First-principles data

hexagonal Ga3Ir2Ti3 in P-62m by DFT-r2SCAN -> phonon-limited resistivity at 300 K 86.0 μΩ cm
orthorhombic CuNiY2 in Amm2 by DFT-r2SCAN -> phonon-limited resistivity at 300 K 24.0 μΩ cm
Hf4C3N in Pm-3m by DFT-r2SCAN -> phonon-limited resistivity at 300 K 14.0 μΩ cm
tetragonal PdRu4Sc5 in P4/mmm by DFT-r2SCAN -> phonon-limited resistivity at 300 K 7.7 μΩ cm
CsCl-type FeTi by DFT-r2SCAN -> phonon-limited resistivity at 300 K 6.8 μΩ cm; vs experiment: resistivity 16.7 μΩ cm (CsCl type, 298 K, residual resistivity ratio 8)
Fe6AlGe in P4/mmm by DFT-PBEsol -> phonon-limited resistivity at 300 K 18.0 μΩ cm
BaMg4In8 in I4/mmm by DFT-r2SCAN -> phonon-limited resistivity at 300 K 19.0 μΩ cm
cubic diiridium phosphide in Fm-3m by PBEsol with spin–orbit coupling -> phonon-limited resistivity at 300 K 6.1 μΩ cm
tetragonal tungsten digermanide in I4/mmm by DFT-r2SCAN -> phonon-limited resistivity at 300 K 27.0 μΩ cm
hexagonal FeGeSc in P-62m by DFT-PBEsol -> phonon-limited resistivity at 300 K 370.0 μΩ cm
hexagonal IrPt2Sn3Y3 in P-62m by DFT-r2SCAN -> phonon-limited resistivity at 300 K 21.0 μΩ cm
TlBi2 in P6/mmm by PBEsol with spin–orbit coupling -> phonon-limited resistivity at 300 K 46.0 μΩ cm; vs experiment: resistivity 103.7 μΩ cm (hexagonal AlB2-type, ceramic, 300 K, four-probe resistivity)
hexagonal HfSn2 in P6222 by PBEsol with spin–orbit coupling -> phonon-limited resistivity at 300 K 20.0 μΩ cm
orthorhombic AlC2Zr4 in Cmcm by DFT-r2SCAN -> phonon-limited resistivity at 300 K 38.0 μΩ cm
tetragonal NbSi2TaY2 in P-4m2 by DFT-PBEsol -> phonon-limited resistivity at 300 K 35.0 μΩ cm
tetragonal Mn2PtTi3 in P4/mmm by DFT-r2SCAN -> phonon-limited resistivity at 300 K 12.0 μΩ cm